DFT results

niobium palladium sulfide Nb₂PdS₄ (space group P1̄, #2) by GFN1-xTB (tight binding) → volume 16.7 Å³ per atom
β-nickel(II) sulfide by PET-OMat-S (machine-learned potential) → volume 13.8 Å³ per atom [measured: volume 13.96 Å³/atom (diffraction)]
TaW₂Mo intermetallic (space group Imm2, #44) by MACE-MPA-0 (machine-learned potential) → volume 16.4 Å³ per atom
vanadium iron molybdenum boride VFeMo₆B₈ (space group Cm, #8) by GGA-PBEsol → volume 9.8 Å³ per atom
As1 C2 Hf4 Sb1 (space group P6̄m2, #187) by r²SCAN → volume 16.6 Å³ per atom
Lu2 O1 S3 (space group Cm, #8) by HSE → volume 20.0 Å³ per atom
TiNbNi2Zn2 (space group P-3m1) by r²SCAN+rVV10 → volume 13.2 Å³ per atom
N8 Si3 Sn3 (space group Imm2, #44) by r²SCAN → volume 10.7 Å³ per atom
hafnium zirconium cobalt silicide HfZrCoSi₂ (space group C2/m, #12) by PET-OMat-S (machine-learned potential) → volume 15.8 Å³ per atom
Co1 Fe10 Mn2 Ni1 Pt2 (space group Imm2, #44) by GGA-PBEsol → volume 11.9 Å³ per atom
CaMgAuAl intermetallic (space group C2/m, #12) by r²SCAN → volume 22.0 Å³ per atom
K3H2F (space group Immm) by r²SCAN → volume 21.0 Å³ per atom